PBE+D3(BJ) run on Ti2VSnSe8 (space group #164), (0001) biaxial strain, ε = -3.6% finished: unit-cell parameter a = 3.438 angstrom, c = 24.15 angstrom, ρ = 6.026 g/cm³, ⟨d_NN⟩ = 2.553 angstrom, d_min(Se–first shell) = 2.500 angstrom, longest Se bond length in the first coordination shell = 2.641 angstrom
r²SCAN run on LiAg3Pd2H4 (space group Amm2), +2% uniaxial strain along [100] finished: unit-cell parameter a = 4.660 angstrom, lattice parameter b = 4.556 angstrom, c = 10.65 angstrom, ρ = 8.043 g/cm³, ⟨d_NN⟩ = 1.808 angstrom, d_min(Pd–first shell) = 1.676 angstrom
PBEsol run on InGaNAs (space group #156), ε_[11-20] = -1.2%, uniaxial finished: unit-cell parameter a = 3.749 angstrom, c = 12.48 angstrom, ρ = 6.032 g/cm³, ⟨d_NN⟩ = 2.190 angstrom, d_min(As–first shell) = 2.357 angstrom, longest As bond length in the first coordination shell = 2.669 angstrom
PBEsol run on scandium tantalate (ScTaO4) (space group #36) finished: unit-cell parameter a = 3.718 angstrom, lattice parameter b = 15.71 angstrom, c = 5.199 angstrom, ρ = 6.339 g/cm³, ⟨d_NN⟩ = 1.957 angstrom
PBEsol run on Ag4PdNiSn2 (space group #115) finished: unit-cell parameter a = 4.269 angstrom, c = 7.359 angstrom, ρ = 10.32 g/cm³, ⟨d_NN⟩ = 2.748 angstrom, d_min(Ag–first shell) = 2.772 angstrom, longest Ag bond length in the first coordination shell = 3.022 angstrom
r²SCAN run on Ti3Ta2Nb3C4 (space group #156) finished: unit-cell parameter a = 3.094 angstrom, c = 19.75 angstrom, ρ = 8.443 g/cm³, ⟨d_NN⟩ = 2.165 angstrom, d_min(Ta–first shell) = 2.178 angstrom, longest Ta bond length in the first coordination shell = 2.185 angstrom
PBEsol run on NbWCN (space group #25), (010) biaxial strain, ε = -1.5% finished: unit-cell parameter a = 2.796 angstrom, lattice parameter b = 2.946 angstrom, c = 5.000 angstrom, ρ = 12.20 g/cm³, ⟨d_NN⟩ = 2.161 angstrom, d_min(N–first shell) = 2.185 angstrom
PBE+D3(BJ) run on W2MoVS8 (space group #25), ε_[001] = -1%, uniaxial finished: unit-cell parameter a = 3.157 angstrom, lattice parameter b = 11.90 angstrom, c = 5.409 angstrom, ρ = 6.303 g/cm³, ⟨d_NN⟩ = 2.373 angstrom, d_min(Mo–first shell) = 2.376 angstrom
PBEsol run on KNaAl2Te4 (space group #97), ε_[001] = -1.5%, uniaxial finished: unit-cell parameter a = 8.342 angstrom, c = 6.741 angstrom, ρ = 4.435 g/cm³, ⟨d_NN⟩ = 2.824 angstrom, d_min(Te–first shell) = 2.641 angstrom, longest Te bond length in the first coordination shell = 2.641 angstrom
rev-vdW-DF2 run on WPtSe2Te2 (space group #10) finished: unit-cell parameter a = 5.874 angstrom, lattice parameter b = 3.567 angstrom, c = 6.945 angstrom, ρ = 9.041 g/cm³, ⟨d_NN⟩ = 2.613 angstrom, lattice parameter β (conventional cell) = 90.67 °
PBE run on TiMo3N2 (space group #44), (001) biaxial strain, ε = +1% finished: unit-cell parameter a = 4.287 angstrom, lattice parameter b = 4.305 angstrom, c = 7.918 angstrom, ρ = 8.265 g/cm³, ⟨d_NN⟩ = 2.079 angstrom, d_min(Mo–first shell) = 2.082 angstrom
PBEsol run on Ti5MoIr6 (space group Pm), -0.75% biaxial strain in the (010) plane finished: unit-cell parameter a = 5.367 angstrom, lattice parameter b = 4.461 angstrom, c = 7.365 angstrom, ρ = 14.15 g/cm³, ⟨d_NN⟩ = 2.593 angstrom, d_min(Mo–first shell) = 2.594 angstrom
PBE run on Mg4SiGe (space group #166), (0001) biaxial strain, ε = -0.8% finished: unit-cell parameter a = 4.481 angstrom, c = 22.18 angstrom, ρ = 2.557 g/cm³, ⟨d_NN⟩ = 2.748 angstrom, d_min(Ge–first shell) = 2.752 angstrom, longest Ge bond length in the first coordination shell = 2.779 angstrom
r2SCAN+D3(BJ) run on B3N2P (space group #38) finished: unit-cell parameter a = 6.809 angstrom, lattice parameter b = 2.736 angstrom, c = 14.49 angstrom, ρ = 2.249 g/cm³, ⟨d_NN⟩ = 1.561 angstrom
PBEsol run on Mg4Se3Te (space group #8), (001) biaxial strain, ε = -1.5% finished: unit-cell parameter a = 15.50 angstrom, lattice parameter b = 4.244 angstrom, c = 7.511 angstrom, ρ = 3.493 g/cm³, ⟨d_NN⟩ = 2.585 angstrom, d_min(Mg–first shell) = 2.552 angstrom
PBE run on DyY2Mn9Pt2 (space group #12) finished: unit-cell parameter a = 15.27 angstrom, lattice parameter b = 4.034 angstrom, c = 9.105 angstrom, lattice parameter β (conventional cell) = 126.4 °
PBEsol run on CuAu-ordered AlGaN2, (001) biaxial strain, ε = -1% finished: unit-cell parameter a = 3.111 angstrom, c = 4.472 angstrom, ρ = 4.785 g/cm³, ⟨d_NN⟩ = 1.903 angstrom, d_min(Al–first shell) = 1.890 angstrom, longest Al bond length in the first coordination shell = 1.890 angstrom
r²SCAN run on C54 titanium digermanide, (001) biaxial strain, ε = -0.75% finished: unit-cell parameter a = 5.006 angstrom, lattice parameter b = 8.558 angstrom, c = 8.767 angstrom, ρ = 6.830 g/cm³, ⟨d_NN⟩ = 2.620 angstrom, d_min(Ge–first shell) = 2.620 angstrom [measured: TiGe2 (Fddd): a = 8.611, b = 5.031, c = 8.789 Å (powder XRD, on the paper's own axes); unstrained TiGe2 (TiSi2 type, Fddd): density 6.69 g/cm³ (X-ray)]
PBEsol run on Sr2HfZrO6 (space group #225), P = 10 GPa finished: unit-cell parameter a = 8.095 angstrom, ρ = 6.773 g/cm³, ⟨d_NN⟩ = 2.191 angstrom, d_min(Sr–first shell) = 2.862 angstrom, longest Sr bond length in the first coordination shell = 2.862 angstrom, ΔV/V = -5.132 %
PBEsol run on In3GaTe4 (space group #97), ε_[001] = -0.8%, uniaxial finished: unit-cell parameter a = 8.210 angstrom, c = 6.965 angstrom, ρ = 6.540 g/cm³, ⟨d_NN⟩ = 2.984 angstrom, d_min(Ga–first shell) = 3.452 angstrom, longest Ga bond length in the first coordination shell = 3.482 angstrom
PBEsol run on HfZrTi2Si4 (space group Pm), +1.5% biaxial strain in the (010) plane finished: unit-cell parameter a = 5.198 angstrom, lattice parameter b = 3.658 angstrom, c = 6.811 angstrom, ρ = 6.126 g/cm³, ⟨d_NN⟩ = 2.534 angstrom, d_min(Hf–first shell) = 2.644 angstrom
PBEsol run on Zn2SbI (space group P-6m2), at 0.5 GPa finished: unit-cell parameter a = 4.028 angstrom, c = 6.871 angstrom, ρ = 6.527 g/cm³, ⟨d_NN⟩ = 2.817 angstrom
PBE run on Y2Al2GeSi (space group #12), (100) biaxial strain, ε = +3% finished: unit-cell parameter a = 15.62 angstrom, lattice parameter b = 4.157 angstrom, c = 10.71 angstrom, ρ = 4.357 g/cm³, ⟨d_NN⟩ = 2.821 angstrom, d_min(Si–first shell) = 2.722 angstrom
PBEsol run on hexagonal gadolinium chloride, ε_[0001] = +1%, uniaxial finished: unit-cell parameter a = 7.282 angstrom, c = 4.085 angstrom, ρ = 4.666 g/cm³, ⟨d_NN⟩ = 2.800 angstrom, d_min(Gd–first shell) = 2.800 angstrom, longest Gd bond length in the first coordination shell = 2.879 angstrom [measured: unstrained GdCl3 (Y(OH)3 type, P63/m): a = 7.363, c = 4.105 Å (298 K); unstrained GdCl3 (hexagonal, P63/m): density 4.52 g/cm³ (273 K)]
PBE+D3(BJ) run on CuP2BiSe6 (space group #163), ε_[11-20] = +0.75%, uniaxial finished: unit-cell parameter a = 6.516 angstrom, c = 12.90 angstrom, ρ = 5.627 g/cm³, ⟨d_NN⟩ = 2.331 angstrom, d_min(P–first shell) = 2.214 angstrom, longest P bond length in the first coordination shell = 2.267 angstrom [measured: unstrained CuP2BiSe6 (P-31c): a = 6.541, c = 13.263 Å (single crystal, 293 K, single-crystal X-ray diffraction)]
PBEsol run on InAlO3 (space group R3) finished: unit-cell parameter a = 5.098 angstrom, c = 14.99 angstrom, ρ = 5.605 g/cm³, ⟨d_NN⟩ = 1.953 angstrom
PBE run on Ge2SiN4 (space group #11) finished: unit-cell parameter a = 7.969 angstrom, lattice parameter b = 3.057 angstrom, c = 8.000 angstrom, ρ = 4.493 g/cm³, ⟨d_NN⟩ = 1.795 angstrom, lattice parameter β (conventional cell) = 119.5 °
PBE+U run on MnFeB2O6 (space group #2) finished: unit-cell parameter a = 4.631 angstrom, lattice parameter b = 4.664 angstrom, c = 5.538 angstrom
r²SCAN run on SrCaGaTaO6 (space group #82), (001) biaxial strain, ε = +3.6% finished: unit-cell parameter a = 5.695 angstrom, c = 7.723 angstrom, ρ = 6.290 g/cm³, ⟨d_NN⟩ = 2.083 angstrom, d_min(O–first shell) = 1.902 angstrom, longest O bond length in the first coordination shell = 2.073 angstrom
LDA run on rubidium antimonide (Rb3Sb) (space group #225), P = 2 GPa finished: unit-cell parameter a = 8.231 angstrom, ρ = 4.504 g/cm³, ⟨d_NN⟩ = 3.564 angstrom, mean bond length between the Rb site and its 8 nearest neighbours = 3.564 angstrom [measured: Rb3Sb (cubic) at ambient pressure: density 3.64 g/cm³ (X-ray density)]
PBE run on AuCr2FeO4 (space group #12) finished: unit-cell parameter a = 12.13 angstrom, lattice parameter b = 3.008 angstrom, c = 5.186 angstrom, ρ = 7.457 g/cm³, ⟨d_NN⟩ = 1.975 angstrom, lattice parameter β (conventional cell) = 98.16 °
PBEsol run on TaNb (space group #65) finished: unit-cell parameter a = 3.271 angstrom, lattice parameter b = 4.647 angstrom, c = 4.631 angstrom, ρ = 12.92 g/cm³, ⟨d_NN⟩ = 2.835 angstrom, d_min(Ta–first shell) = 2.835 angstrom